DFT results

Q: What does SevenNet-l3i5 (machine-learned potential) give for Au3Ag2In2Sb3 in #6 (remark: doubtful: it relaxed to a cell whose proportions differ from the given one's by over 8%; without LO-TO splitting)?
A: The highest phonon wavenumber at q = 0 (without LO–TO splitting) is 141 1/cm.

Q: What does WC give for Ge2N2O in #9 (+1% strain along the [010] axis, no transverse cell relaxation)?
A: The hole eff. mass (directional harmonic avg.) is 1.957 m_0.

When CsCl (Pm-3m) at ambient pressure is measured, the electronic permittivity is 2.6 and the refractive index is 1.64 (at 589.3 nm).
Task: estimate the PBEsol result for alpha-cesium chloride in #221 (external pressure of 2 GPa).
Answer: mean clamped-ion dielectric constant 3.156, polarization-averaged long-wavelength refractive index 1.776 and birefringence n∥ − n⊥ relative to the optic axis 0.000

Task: estimate the LDA result for Al4P2AsSb in #25 (+2% strain along the [010] axis, no transverse cell relaxation).
Answer: strain energy 3.825 meV/atom and longitudinal stress in uniaxial tension (+) or compression (−) 2.693 GPa

Q: What does PBE give for MgScS2I in #119?
A: The E_f is -1.4 eV per atom.

Task: estimate the PET-MAD-S 1.6+D3(BJ) (machine-learned potential) result for Mg4SiGe in #123 (-3% strain applied along the [100] axis).
Answer: cell volume per atom 21 Å3/atom

Task: estimate the PBEsol+D3(BJ) result for K3SbSe4 (potassium tetraselenoantimonate) in #161 (remark: doubtful: it includes the strain energy of another functional's geometry).
Answer: E_f -0.8 eV per atom

Q: What does PBEsol give for VMoN2 in #123 (in the HfMoN2 lattice)?
A: The calculated E_gap is 0.0 eV.

Task: estimate the vdW-DF-cx result for NbTaO4 in #14 (external pressure of 4 GPa).
Answer: electronic density of states near the Fermi level (within about 0.4 eV) 0.725 states/eV per atom

Task: estimate the optB88-vdW result for Sc2Ge2S5 in #164.
Answer: cell volume per atom 21 Å3/atom

Q: What does revTPSS give for Fe2CoMn in #123?
A: The magnetization M is 1.9 μB/atom.

Task: estimate the PBE result for AgReS4 in #141.
Answer: cell volume per atom 27 Å3/atom

Q: What does MACE-MPA-0 (machine-learned potential) give for Y2PCl3 in #123 ((100) in-plane biaxial strain of -1.5%)?
A: The cell volume per atom is 27 Å3/atom.

Q: What does PBE give for Rb4SnS4 in P-43m?
A: The average electron effective mass is 0.42 m_0.

Q: What does PBE give for NiAg in #187 (remark: without LO-TO splitting)?
A: The highest phonon wavenumber at q = 0 (without LO–TO splitting) is 221 1/cm.

Experiment gives unstrained ZnS (phase not stated) an electron mass of 0.28 m_e (300 K).
Q: What does GLLB-SC give for ZnS in P63mc (-0.8% biaxial strain in the (11-20) plane)?
A: The average electron effective mass is 0.21 m_0.

Q: What does GLLB-SC give for W3MoSe8 in #25 (external pressure of 3 GPa)?
A: The hole eff. mass (directional harmonic avg.) is 0.756 m_0.

Q: What does PBE+U give for Li2HgFeF7 in #74?
A: The lattice constant a is 7.202 Å, the lattice constant b is 11.01 Å and the lattice parameter c is 7.074 Å.

Q: What does MACE-MPA-0 (machine-learned potential) give for TiNbO4 in #119 (-0.8% strain applied along the [110] axis)?
A: The strain energy is 0.344 meV/atom and the longitudinal stress in uniaxial tension (+) or compression (−) is -1.109 GPa.

Q: What does MACE-MPA-0 (machine-learned potential) give for MgCdGaAl3O8 in R3m?
A: The C44 is 59.53 GPa.

Q: What does PBEsol give for AlIn3NSb3 in #160 ((0001) in-plane biaxial strain of +1.2%)?
A: The strain energy is 2.383 meV/atom and the mean in-plane stress σ∥ (positive = tensile) is 1.141 GPa.

Experiment gives MgO (Fm-3m) a formation enthalpy of -601.6 kJ/mol (298 K, microcrystal).
Q: What does r²SCAN give for MgO in Fm-3m?
A: The E_f is -3.0 eV per atom.

Task: estimate the PBE result for CoPdNi2 in #25.
Answer: magnetization M 0.9 μB/atom

Task: estimate the LDA result for SnSi4Ge5 in #8 (+4.5% strain applied along the [001] axis).
Answer: cell volume per atom 22 Å3/atom